Simulation summary

1. rubidium aluminum plutonium oxide (Rb$_2$AlPu$_3$O$_{12}$) (R$\bar{3}$m): DFT-HSE06 calculated energy band gap 2.37 eV
2. SrAu$_{10}$Ga$_2$ intermetallic (Fmmm): DFT-r2SCAN absorptive part of the interband relative permittivity at 3 eV 6.7, absorptive part of the interband relative permittivity at 5 eV 4.9
3. strontium magnesium indium silicide (SrMg$_2$InSi) (I4mm): DFT-r2SCAN ε′(633 nm) 2.5, imaginary part of the dielectric function at 633 nm 24
4. Ba$_3$Au$_4$Zn$_7$ intermetallic (C2/m): DFT-r2SCAN L* 81, colour parameter a* 1, b* 1, metric chroma C*$_{ab}$ 2
5. tin vanadium bromide (SnVBr$_4$) (P2/m): r²SCAN+U+rVV10 occupied Br 4p band center relative to the valence band maximum -3.43 eV
6. calcium lanthanum nickel boride (CaLaNi$_8$B$_2$) (P6/mmm): DFT-r2SCAN V/N 12.4 Å^3/atom
7. Nb2WCr (P4/mmm): DFT-r2SCAN V/N 16.0 Å^3/atom
8. PdSiSe$_3$ (C2/m): DFT-HSE06 calculated direct band gap 2.09 eV, calculated E$_g$^SOC 1.82 eV
9. V$_2$Fe$_2$Co intermetallic (Cmcm): DFT-r2SCAN ΔE$_f$ -0.06 eV/atom
10. MgMnPt$_4$Ga$_2$ intermetallic (C2/m): DFT-r2SCAN ΔE$_f$ -0.72 eV/atom
11. lanthanum zinc oxide (La$_2$ZnO$_4$) (C2/m): r²SCAN shifted to the HSE06 gap n (λ = 589 nm, E at 40° to a) 1.95, n (E ∥ b, λ = 589 nm) 1.97, principal index of refraction at λ = 589 nm with vibration direction 11° from c 1.98
12. C$_2$H$_2$AgClN$_2$S$_2$ (P2$_1$2$_1$2$_1$): r²SCAN+rVV10 shifted to the HSE06 gap long-wavelength index of refraction 2.01, high-frequency relative permittivity 4.03, index of refraction at 589 nm 2.08, optical birefringence (λ → ∞) 0.285, birefringence at 589 nm 0.321, Abbe value 18
13. yttrium indium oxide (YInO$_3$) (Pnma): DFT-HSE06 calculated energy band gap 4.28 eV; vs experimental value: YInO3 (P63cm): band gap = 3.8 eV (powder, diffuse reflectance edge)
14. MgZrZn$_2$ intermetallic (P4/mmm): DFT-r2SCAN absolute value of the nuclear quadrupole coupling constant of zirconium 40.3 MHz, highest NQR transition frequency for Zr 12.1 MHz, V$_{zz}$ at the Zn nucleus 4.42 ×10²¹ V/m², asymmetry parameter of the electric field gradient at Zn 0.68, absolute value of the nuclear quadrupole coupling constant of zinc 13.1 MHz, highest NQR transition frequency for Zn 3.64 MHz
15. SrPd$_8$Zn$_4$ intermetallic (I4/mmm): DFT-r2SCAN L* 79, colour parameter a* 2, b* 3, metric chroma C*$_{ab}$ 4
16. Ag$_5$Al$_4$ intermetallic (I4/mmm): DFT-r2SCAN ΔE$_f$ 0.01 eV/atom